Computed values

MgSnS2 (#123)
functional: DFT-r2SCAN
volume: 21 Å³ per atom

Zr3Co2Cu (#123), (001) biaxial strain, ε = +0.5%
functional: DFT-PBEsol
volume: 16 Å³ per atom

Sr2Ni6Sn (#12)
functional: DFT-HSE06
volume: 17 Å³ per atom

orthorhombic PbO, under uniaxial strain of +2% in the [010] direction
functional: r²SCAN+rVV10
volume: 19 Å³ per atom
experimental value: unstrained PbO (Pbcm): volume 19.30 Å³/atom (diffraction)